DFT results

- cubic dilithium tungstate (space group Fd-3m), +2.4% (001) biaxial strain, out-of-plane dimension fixed: PBEsol static k value 12.7 [measured: unstrained Li2WO4 (R-3): static permittivity 5.5 (polycrystal, microwave measurement at 15.7 GHz)]
- trigonal YGaN2 (space group P3m1): PBEsol (remark: doubtful) static k value 14.4
- CaHF (space group F-43m): LDA static k value 8.2
- trigonal Sr2CaO3 (space group P-3m1), (0001) in-plane biaxial strain of +1.2%: PBE static k value 21.0
- 10H-SiC (space group P3m1), +3.6% biaxial strain in the (0001) plane, other dimensions held: PBEsol static k value 11.0 [measured: unstrained SiC (6H, P63mc): static permittivity 9.66]
- rhombohedral ordered Ga0.2Al0.8P0.8As0.2 (space group R3m), under 6 GPa pressure: PBEsol static k value 10.7
- cubic zinc monosulfide, ε_[111] = -2%, uniaxial: PBEsol static k value 8.9 [measured: unstrained ZnS (F-43m): static permittivity 8.9 (300 K, oscillator fit to infrared reflectivity)]
- trigonal lanthanum aluminium oxide (space group P3m1): PBEsol static k value 24.0 [measured: LaAlO3 (phase not stated): static permittivity 25.1]
- rhombohedral InBPSb (space group R3m): PBEsol (remark: doubtful) static k value 15.2
- tetragonal ordered Mg0.5Zn0.5O (space group P-4m2): PBEsol static k value 7.5
- MgCdSe2 (space group R3m), +1% biaxial strain in the (10-10) plane, other dimensions held: r2SCAN static k value 8.3
- orthorhombic Ga2AlN3 (space group Imm2): PBEsol static k value 9.7
- monoclinic ordered Mg0.5Zn0.5H2O2 (space group P2/m), (100) in-plane biaxial strain of +2.4%: PBE+D3(BJ) static k value 8.6
- rhombohedral magnesium metagermanate (space group R32), under 8 GPa pressure: PBE static k value 11.0 [measured: MgGeO3 (Pbca) at ambient pressure: static permittivity 6.8 (polycrystal, microwave dielectric measurement)]
- 1T-hafnium(IV) sulfide (space group P-3m1), (0001) in-plane biaxial strain of +2%: PBE+D3(BJ) static k value 30.5 [measured: unstrained HfS2 (P-3m1): static permittivity 23.1 (in the basal plane, infrared reflectivity)]
- pyrite-type PtP2 (space group Pa-3), -1.5% biaxial strain in the (001) plane: PBEsol static k value 21.6
- GaBP2 (space group R3m): PBE (remark: doubtful) static k value 11.5
- orthorhombic ordered In0.5Al0.5P0.5As0.5 (space group Pmm2), (001) in-plane biaxial strain of -1.5%: PBEsol (remark: doubtful) static k value 13.0
- tetragonal ordered K0.5Na0.5LiSe (space group P4mm), (001) in-plane biaxial strain of -2%: PBE static k value 10.3
- trigonal In3AlGa2P6 (space group P31m): PBEsol (remark: doubtful) static k value 12.6
- AgHF2 (space group R-3m): PBEsol static k value 7.2
- Janus SnSSe (space group P3m1), under 1.5 GPa pressure: PBE+D3(BJ) (remark: doubtful) static k value 19.6
- ScSbSe2Te (space group R3m): PBE+D3(BJ) static k value 38.1
- tetragonal ordered In0.25Ga0.25Al0.5N (space group I-4), ε_[100] = +2.4%, uniaxial: r²SCAN+D3(BJ)-ATM static k value 9.6
- rhombohedral InGaO3 (space group R3c), (0001) in-plane biaxial strain of +3%: PBEsol static k value 17.5
- monoclinic ordered Sc0.5In0.5N (space group C2/m): PBEsol static k value 46.8
- perovskite barium zirconium trisulfide (space group Pnma), (100) in-plane biaxial strain of +2%: PBEsol (remark: doubtful) static k value 33.6 [measured: unstrained BaZrS3 (distorted perovskite (GdFeO3 type), Pnma): static permittivity 80 (single crystal, impedance spectroscopy)]
- cubic strontium titanium trioxide (space group Pm-3m): LDA static k value 868.9 [measured: static permittivity 300 (perovskite, 298 K)]
- α-sodium tetrahydroaluminate, (001) in-plane biaxial strain of -3%: PBE static k value 9.7
- rhombohedral ordered KCl0.5Br0.5 (space group R-3m), -3% (0001) biaxial strain, out-of-plane dimension fixed: PBEsol static k value 4.7
- orthorhombic zirconium(IV) silicate (space group Cmmm): PBEsol static k value 27.9 [measured: ZrSiO4 (phase not stated): static permittivity 12.6 (at 1 MHz)]
- Hf3SnO8 (space group P-43m): BLYP static k value 37.5 [measured: Hf3SnO8 (alloy, Pbcn): static permittivity 13 (dielectric measurement)]